First-principles data

## cuprospinel (CuFe₂O₄)
DFT-r2SCAN results
remark: the magnetic order is undecided
maximum local magnetic moment: 3.83 μ_B
magnetic polarization J: 0.16 T
absolute spin polarisation at the Fermi level: 85 %
energy advantage of parallel spin alignment over the best alternative arrangement: -31 meV per magnetic atom
expt.: saturation magnetisation 0.17 T (spinel, 293 K)

## Pt2 Ta1 in I4/mmm, tetragonal, spin-paired calculation
DFT-PBE results
bulk modulus B: 250 GPa

## K1 Ni2 O3 in R3̄m, rhombohedral
r²SCAN+rVV10 results
average volume per atom: 13.8 Å^3/atom

## Cl1 O4 V4 in Pmmn, orthorhombic
r²SCAN+rVV10 results
ρ_calc: 4.72 g/cc
atomisation energy per atom: 5.84 eV per atom
density of states at the Fermi level: 0.45 per eV per atom

## Cs1 Se5 Ta1 in C222₁, orthorhombic, spin-paired calculation
r²SCAN+rVV10 results
calculated energy band gap: 0.50 eV

## Ba4 Bi1 O8 Pb1 in P2/m, monoclinic
DFT-r2SCAN results
enthalpy of formation: -2.15 eV per atom

## Ta5WTe2 in Pmma
r²SCAN+rVV10 results
ρ_calc: 13.75 g/cc
ΔE vs. competing phases: 45 meV atom⁻¹
atomisation energy per atom: 7.06 eV per atom
density of states at the Fermi level: 0.50 per eV per atom

## B3 Ca2 Cl1 F12 in C222₁, orthorhombic
DFT-r2SCAN results
average volume per atom: 14.9 Å^3/atom

## CsMgCu3As2 in Pnma
a learned potential, which relaxed it where DFT didn't results
MLIP equilibrium volume V_0: 20.76 Å^3/atom
energy of formation from structural optimisation using only a machine-learning force field: -0.320 eV per atom
energy above hull (E_hull) from relaxation with only a machine learning interatomic potential: 63 meV atom⁻¹

## Ag3 Au1 Te2 in Pc, monoclinic
r²SCAN+rVV10 results
bulk modulus B: 33 GPa
expt.: Ag3 Au1 Te2 (cubic petzite, I4132): bulk modulus 52 GPa (powder, high-pressure XRD)

## Al2 Ba1 Ge1 Si1 in I4mm, tetragonal
DFT-r2SCAN results
bulk modulus B: 51 GPa

## K2 O11 Rb2 V4 in C2, monoclinic
r²SCAN+U results
ρ_calc: 3.33 g/cc

## Ga1 Li2 Ni1 in F4̄3m, cubic
DFT-r2SCAN results
average volume per atom: 12.4 Å^3/atom

## KMoF4 in P21/c
r²SCAN+U results
enthalpy of formation: -2.91 eV per atom

## PaCI in Pmmn
r²SCAN+rVV10 results
enthalpy of formation: -0.81 eV per atom

## BaBeSe2 in I-42d
DFT-HSE06 results
calculated energy band gap: 2.52 eV

## Cr1 Ge1 Li1 O4 in Cmcm, orthorhombic
r²SCAN+U results
average volume per atom: 10.0 Å^3/atom

## Cr2 Fe2 O9 in R3̄, rhombohedral
r²SCAN+U results
magnetic moment per atom: 0.00 Bohr magnetons per atom

## cubic Cs₂AgFeCl₆
r²SCAN+U results
enthalpy of formation: -1.54 eV per atom

## As1 Na1 Ni1 in P4/nmm, tetragonal
r²SCAN+rVV10 results
enthalpy of formation: -0.41 eV per atom

## Fe2 Na3 O4 in C222₁, orthorhombic
DFT-r2SCAN results
maximum local magnetic moment: 3.60 μ_B
magnetic polarization J: 0.10 T
energy advantage of parallel spin alignment over the best alternative arrangement: -190 meV per magnetic atom

## C1 I2 La2 in R3̄m, rhombohedral
DFT-r2SCAN results
magnetic moment per atom: 0.00 Bohr magnetons per atom

## Ag1 Cs2 F6 Hg1 in I4/mmm, tetragonal
DFT-r2SCAN results
enthalpy of formation: -2.14 eV per atom

## F3 V1 in Fd3̄m, cubic
r²SCAN+U results
maximum local magnetic moment: 1.54 μ_B
magnetic polarization J: 0.33 T
energy advantage of parallel spin alignment over the best alternative arrangement: 7 meV per magnetic atom